Within vdW-DF2, LBO (lithium triborate) (#33) is found to have a lattice constant a of 8.484 Å, a unit-cell parameter b of 7.427 Å and a lattice constant c of 5.287 Å. Experimentally, it has a = 8.46, b = 7.381, c = 5.17 Å (248 K, diffraction, on the paper's own axes). Within r²SCAN, ZnSc2S4 (Fd-3m) is found to have a lattice constant a of 10.490 Å. Measurements on it find a = 10.483 Å (spinel). rhombohedral LiCa3OsO6 (#167) was studied in rev-vdW-DF2, where its lattice constant a equals 9.241 Å and its lattice constant c equals 10.748 Å. Experimentally, LiCa3OsO6 (R-3c) has a = 9.274, c = 10.78 Å (290 K, diffraction). Within RPBE, α-lithium orthoborate is found to have a lattice constant a of 3.375 Å, a unit-cell parameter b of 9.315 Å, a lattice constant c of 8.500 Å and an angle between the a and c axes of 101.88 deg. Within PBE+D3, C15 LuFe2 (#227) is found to have a lattice constant a of 7.055 Å. In the lab, LuFe2 (Fd-3m) shows a = 7.222 Å (C15 Cu2Mg type). fluorite-type LuH2 (Fm-3m) was studied in B3LYP, where its lattice constant a equals 5.057 Å. In experiments on LuH2 (Fm-3m), a = 5.033 Å (cubic fluorite-type, powder). Within GGA-PBEsol, linnaeite (tricobalt tetrasulfide) is found to have a lattice constant a of 9.152 Å. Experiment gives Co3S4 (Fd-3m) a = 9.42 Å (H1_1 (spinel type), diffraction). Be (P63/mmc) was studied in rev-vdW-DF2, where its lattice constant a equals 2.262 Å and its lattice constant c equals 3.551 Å. Measurements on Be (P63/mmc) find a = 2.285, c = 3.585 Å (hexagonal). Tl2Hg3S4 (C2/c) was studied in SCAN, where its lattice constant a equals 11.811 Å, its unit-cell parameter b equals 6.679 Å, its lattice constant c equals 13.415 Å and its angle between the a and c axes equals 114.56 deg. Within RPBE, kotoite-type magnesium orthoborate is found to have a lattice constant a of 4.581 Å, a unit-cell parameter b of 5.535 Å and a lattice constant c of 8.601 Å. In experiments on Mg3(BO3)2 (Pnnm), a = 4.497, b = 5.398, c = 8.416 Å (diffraction, on the paper's own axes). NaOsO3 (Pnma) was studied in rev-vdW-DF2, where its lattice constant a equals 5.392 Å, its unit-cell parameter b equals 7.577 Å and its lattice constant c equals 5.327 Å. Experimentally, NaOsO3 (Pnma) has a = 5.338, b = 5.383, c = 7.582 Å (orthorhombic perovskite, single crystal, Pbnm setting, single-crystal XRD, on the paper's own axes). Within revPBE, columbite calcium metaniobate is found to have a lattice constant a of 15.184 Å, a unit-cell parameter b of 6.020 Å and a lattice constant c of 5.269 Å. Experimentally, it has a = 14.94, b = 5.73, c = 5.22 Å (single crystal, single-crystal X-ray photographs, on the paper's own axes).